First-principles data

Experiment gives BaGe4O9 (P3) a volume of 13.17 Å³/atom (diffraction). BaGe4O9 (barium tetragermanate) (P321) was studied in r2SCAN, where its V/N equals 13.3 A^3/atom.
W3TcC4 (P-6m2) was studied in r2SCAN, where its V/N equals 10.2 A^3/atom.
Within r2SCAN, the (010) facet of BaCu6Si2 (Cmcm) is found to have a surface energy of 1.08 J/m^2.
hexagonal potassium lanthanum fluoride (P-6) was studied in PBEsol, where its heat of formation equals -3.72 eV/atom.
Within r2SCAN, BeS (beryllium sulfide) (P2_1) is found to have a net magnetization of 0.00 Bohr magnetons per atom.
Within a search for surface states (r2SCAN), PdP2 (C2/c) is found to have a calculated surface Eg with a semi-local functional of 0.00 eV.
Mn10AlSi9N20 (I-4) was studied in r2SCAN, where its heat of formation equals -1.03 eV/atom.
The (101) facet of Zr4Sb2O (I4/mmm) was studied in r2SCAN, where its work function φ equals 3.54 eV.
Within r2SCAN, CsSc3HfS6 (P2_1/m) is found to have a calculated band gap of 0.00 eV.
ZnFe2(SeO4)4 (P-1) was studied in r2SCAN+U, where its crystal density equals 3.29 g/cc and its decomposition energy (negative if stable) equals 32 meV atom⁻¹.
Within r2SCAN+rVV10, CsTh2Ga5 (R-3m) is found to have a surface energy weighted by Wulff facet area fractions of 0.39 J/m^2, a Wulff area ratio A_{hkl}/A_total for the dominant form of 74 %, a degree of flatness of the equilibrium particle shape of 5.38, a crystal elongation from the Wulff construction of 1, a Wadell sphericity of the Wulff polyhedron of 0.59 and an E_form (5 nm NP) of -0.445 eV/atom.
Cs4La3YSe8 (R-3m) was studied in HSE06, where its calculated band gap equals 2.84 eV.